ThOs2Si2 (I4/mmm): calculated and measured properties

Lattice constant a
- calculated, r2SCAN: 4.225 Å
- measured: 4.19 Å

Lattice constant c
- calculated, r2SCAN: 9.757 Å
- measured: 9.81 Å